Computed values

* O6 Pb2 Ta1 Ti1 (space group P4/mmm), uniaxial ε_[100] = +1%, ε⊥ = 0: DFT-PBEsol (remark: doubtful) largest spin moment on one atom 0.358 μB
* CaTlFeF6 (space group P-31c): DFT-r2SCAN largest spin moment on one atom 4.280 μB
* In2MnSnTe4 (space group I-42m), +1.6% biaxial strain in the (001) plane, other dimensions held: DFT-PBEsol largest spin moment on one atom 4.057 μB, energy relative to the unstrained cell 2.495 meV/atom, mean in-plane stress, positive in tension 0.890 GPa
* O12 Tl1 V7 (space group C2/m): PBE+U largest spin moment on one atom 1.960 μB
* K1 Mn1 O8 W2 (space group P1̄): PBE+U largest spin moment on one atom 3.830 μB
* Co1 Na5 O2 S1 (space group P4/mmm), under biaxial strain of -1.5% in the (001) plane, other dimensions fixed: vdW-DF-cx largest spin moment on one atom 1.698 μB
* Li3TlCr2F12 (space group P-3): PBE+U largest spin moment on one atom 2.910 μB
* chromium sulfur bromide (CrSBr) (space group Pmmn): PBE+D2 largest spin moment on one atom 2.710 μB; vs expt.: ordered moment = 3.09 μB (orthorhombic FeOCl-type, for Cr, 1.8 K, neutron powder diffraction)
* YMn2NbO6 (space group P21/c): PBE+U largest spin moment on one atom 4.590 μB
* O8 V2 W1 (space group Cm): PBE+U largest spin moment on one atom 0.000 μB
* Cr1 Mg3 Mn3 O8 (space group C2/m): PBE+U largest spin moment on one atom 4.560 μB
* Ho2 O2 Se1 (space group P3̄m1): DFT-PBEsol largest spin moment on one atom 3.816 μB; vs expt.: ordered moment = 9.3 μB (for Ho, 1.5 K)
* Fe1 Mn1 P2 Se6, atomically thin sheet, in the unit cell of MnFeP₂S₆: DFT-r2SCAN largest spin moment on one atom 4.219 μB
* Eu4 Ga12 Ni1 (space group Im3̄m): PBE+U largest spin moment on one atom 6.690 μB
* Co3 Li1 Mg2 O8 (space group R3m): DFT-PBEsol largest spin moment on one atom 0.516 μB
* Bi5 K5 Ni1 Rb1 (space group Pmmn): DFT-PBE largest spin moment on one atom 0.000 μB
* Cs2 F6 Fe1 Na1 (space group Fm3̄m): DFT-PBEsol largest spin moment on one atom 4.136 μB
* Cr6 O13 Rb2 (space group C2/m): DFT-r2SCAN largest spin moment on one atom 2.380 μB
* Gd1 Pb1 Zn1 (space group P6₃/mmc): DFT-PBEsol largest spin moment on one atom 6.972 μB
* MgCoTi2O6 (space group R3), +2.4% uniaxial strain along [1-100]: DFT-PBE largest spin moment on one atom 2.489 μB, energy relative to the unstrained cell 3.657 meV/atom, uniaxial stress, positive in tension 4.919 GPa
* Ca1 Co4 O8 (space group R3̄m): revPBE largest spin moment on one atom 0.436 μB
* CaGeCrO4 (space group Pnma): PBE+U largest spin moment on one atom 3.750 μB
* Ca1 Cr1 O7 Si2 (space group Cmcm): PBE+U largest spin moment on one atom 2.130 μB
* gadolinium manganite (GdMnO₃) (space group R3̄c): DFT-PBE (remark: not the ground state) largest spin moment on one atom 6.804 μB
* Mg1 Mn1 O1 Se1 (space group Pm), +1% (010) biaxial strain: DFT-PBE largest spin moment on one atom 3.900 μB, energy relative to the unstrained cell 1.301 meV/atom, mean in-plane stress, positive in tension 1.302 GPa
* Tl2FeO2 (space group Ibam): DFT-r2SCAN largest spin moment on one atom 3.610 μB
* EuNi8Ge3 (space group C2/c): PBE+U largest spin moment on one atom 6.660 μB
* Ba1 Bi1 Co2 Sb1 (space group P4/nmm): DFT-PBE largest spin moment on one atom 0.980 μB
* F3 Li1 V1 (space group R3̄), -1% (0001) biaxial strain: WC largest spin moment on one atom 2.198 μB
* Au14 Ca6 Ge7 Ni1 (space group Pm): DFT-PBE largest spin moment on one atom 0.000 μB
* La3 Ni2 O8 Sr1 (space group Amm2): PBE+U largest spin moment on one atom 1.660 μB
* As4 F6 Ni3 O6 (space group I4̄3m): DFT-r2SCAN largest spin moment on one atom 1.750 μB